AM05 gives fluorite-type cobalt disilicide (at 4 GPa) a V/N of 12.2 Å3/atom. Experimentally, CoSi2 (Fm-3m) at ambient pressure has a volume of 12.87 Å³/atom (diffraction).
GGA-PBEsol gives WMoNSi (Pmm2) an E_form of -0.23 eV/atom.